SrPb2Bi [P4/mmm] (+1.6% biaxial strain in the (110) plane, other dimensions held) was studied in DFT-r2SCAN (remark: without LO-TO splitting), where its top zone-centre optical mode equals 119 cm⁻¹.

Within vdW-DF-cx, hexagonal strontium telluride SrTe [P63/mmc, #194] (+1.2% uniaxial deformation along [11-20]) is found to have a calculated band-gap energy of 1.94 eV. In experiments on unstrained SrTe (Fm-3m), the smallest direct gap is 3.6 eV (optical spectroscopy).